DFT results

| crystal | symmetry | system | functional | remark | calculated E_g [eV] | lab value |
|---|---|---|---|---|---|---|
| SrSiO₃ (strontium metasilicate) | Pnma, #62 | - | r2SCAN meta-GGA | - | 4.43 | - |
| TlGaMo2O8 | P-3m1 | - | HSE06 hybrid DFT | - | 5.27 | - |
| PdCl₃ (palladium trichloride) | C2, #5 | start: r²SCAN | GW (G0W0@r²SCAN) | - | 0.78 | - |
| Ag3Hg2In3Te8 | P-4 | - | HSE06 hybrid DFT | - | 0.70 | - |
| Ho5Tl3 | P63/mcm | - | r2SCAN meta-GGA | 4f levels left out | 0.00 | - |
| RhCdPb | Pnma, #62 | - | r2SCAN meta-GGA | - | 0.00 | - |
| Y₃FePd₂Al₃ | P-62m, #189 | - | r2SCAN meta-GGA | - | 0.00 | - |
| LiErS₂ | R-3m, #166 | - | HSE06 hybrid DFT | 4f levels left out | 2.74 | - |
| LiLuW₂O₈ | P2/c, #13 | - | HSE06 hybrid DFT | - | 5.08 | - |
| TiGeSiO₆ | I2₁2₁2₁, #24 | - | HSE06 hybrid DFT | - | 5.94 | - |
| Bi₂Br₃F₃ | P1, #1 | no spin | GGA-PBE | - | 2.66 | - |
| NaSnP | P63mc | - | HSE06 hybrid DFT | - | 1.03 | optical gap = 0.95 eV (from a Tauc plot for an indirect gap, at an unstated temperature, by diffuse reflectance) |
| VOF₂ (vanadium oxydifluoride) | Pna2₁, #33 | - | r²SCAN+U | - | 1.93 | - |
| Ruddlesden-Popper strontium orthostannate | I4/mmm, #139 | - | HSEsol | - | 4.73 | Sr2SnO4 (Cmce): optical gap = 4.6 eV (roughly, at an unstated temperature, by optical absorption) |
| RbLuS2 | R-3m | - | DD-r²SCANH with spin-orbit coupling | - | 3.90 | RbLuS2 (R-3m): band gap = 4.0 eV (doped, band edge in photoluminescence excitation) |
| CuZnGaS₃ | C222₁, #20 | - | HSE06 hybrid DFT | - | 2.38 | - |